When the (110) face of AlCo2Ir (space group No. 123) (7.4 Å thick) is calculated with DFT (PBEsol), the surface energy is 2.7 J/m2.

When the (010) face of AuPdCa2 (space group No. 11) (6.7 Å thick) is calculated with HSE06 hybrid DFT (remark: doubtful: it includes the strain energy of another functional's geometry), the surface energy is 0.8 J/m2.

When a neutral vacant Sb site (Vac(Sb)) (site 1 of 3) in Cu11Sb3 (space group No. 6) (28-atom simulation cell, Cu-rich chemical potentials) is calculated with DFT (PBEsol), the formation energy is 1.7 eV.

When the (100) face of CaHOF (space group No. 31) (8.8 Å thick) is calculated with HSE06 hybrid DFT, the theoretical band gap is 5.5 eV.

When NiO (space group No. 166) is calculated with HSE06 hybrid DFT, the theoretical widest gap near the Fermi level is 4.513 eV, the theoretical gap between filled and empty levels is 4.513 eV and the largest spin moment on one atom is 1.700 μB. Experimentally, it has a band gap of 4.0 eV (powder, O K-edge x-ray emission and absorption) and an ordered moment of 1.94 μB (for Ni, 2 K, neutron powder diffraction).

When La substituting for Sr in Ba2SrGe6 (space group Immm) (1 in 4) is calculated with r2SCAN meta-GGA, the lattice constant a is 4.751 Å, the lattice constant b is 7.074 Å, the lattice constant c is 16.27 Å, the mean distance from the doped site to its 12 nearest neighbours is 3.352 Å and the change in volume per atom is -0.651 %.

We ran HSE06 hybrid DFT on a (001) film of Sr2Pd (about 10 Å thick, with La for the outermost Sr) and found that its theoretical band gap is 0.0 eV.

When the (101) face of CoTi4Ge3 (space group No. 140) (6.6 Å thick) is calculated with r²SCAN+rVV10, the work function is 4.0 eV.